Task: estimate the r2SCAN+D3(BJ) result for Mo2SSe2Te (Pm) (-3% uniaxial strain along [010], other dimensions held).
Answer: mean nearest-neighbour distance 2.505 Å, shortest bond length from S to its first coordination sphere 2.402 Å and distance from sulfur to the furthest atom in its first coordination sphere 2.431 Å

Q: What does PET-OMat-S (machine-learned potential) give for Ga1 S6 Ti2 Tl1 (Pmm2) (remark: doubtful: it relaxed to a cell whose proportions differ from the given one's by over 8%)?
A: The heat of formation is -0.8 eV atom⁻¹.

Task: estimate the GGA-PBE result for O6 Pb2 Sn1 Ti1 (Pmm2) (+0.5% biaxial strain in the (010) plane).
Answer: a-axis lattice constant 4.054 Å, unit-cell parameter b 7.974 Å, c lattice constant 4.299 Å, crystallographic density D_x 8.088 g/cm³, mean nearest-neighbour distance 2.065 Å and shortest bond length from O to its first coordination sphere 1.758 Å

Task: estimate the GGA-PBEsol result for B2 RuAl (Pm-3m) (+2.4% uniaxial strain along [110]).
Answer: average volume per atom 14 Å^3/atom
In experiments on unstrained RuAl (Pm-3m), the volume is 13.39 Å³/atom (diffraction).

Q: What does LDA give for As1 Ga1 In1 P1 (R3m) (+2.4% biaxial strain in the (0001) plane, other dimensions held)?
A: The E_strain is 12.53 meV atom⁻¹ and the mean in-plane stress (negative in compression) is 3.505 GPa.

Q: What does r²SCAN give for cubic BaPbO3 (Pm-3m) (remark: doubtful)?
A: The density of states within about 0.2 eV of the Fermi energy is 0.092 states/eV per atom.

Q: What does revTPSS give for Cu1 Mn1 Sb1 (I-4m2) (-1.5% uniaxial strain along [100])?
A: The density of states within about 0.4 eV of the Fermi energy is 0.345 states/eV per atom and the maximum local spin moment is 3.887 Bohr magnetons.
When unstrained Cu1 Mn1 Sb1 (cubic, F-43m) is measured, the ordered moment is 3.9 μB (for Mn, 4.2 K).

Task: estimate the PBE+D3(BJ) result for Hg1 Pb1 Se2 (P3m1).
Answer: effective mass of electrons 0.14 m_e

Task: estimate the GLLB-SC result for Br3 Cs1 Cu2 (Cmcm).
Answer: theoretical direct band gap 3.718 eV
Experiment gives it an optical gap of 3.89 eV (powder, photoluminescence excitation peak at room temperature).

Q: What does MACE-MPA-0 (machine-learned potential) give for Ba1 Bi1 Na1 O6 Ti1 (F-43m)?
A: The Voigt–Reuss–Hill shear modulus is 74.21 GPa, the Young's modulus (Voigt–Reuss–Hill average) is 186.3 GPa, the stiffness matrix element C11 is 247.8 GPa, the stiffness matrix element C12 is 66.15 GPa and the stiffness matrix element C44 is 64.82 GPa.

Q: What does PBE+D3(BJ) give for ZrSnS4 (C2/m)?
A: The average volume per atom is 22 Å^3/atom.

Q: What does r²SCAN give for Pb2 S1 Se1 (P4/nmm) (+1.5% biaxial strain in the (001) plane)?
A: The harmonic mean of the directional hole effective masses is 0.160 m_e, the E_strain is 5.353 meV atom⁻¹ and the mean in-plane stress (negative in compression) is 1.995 GPa.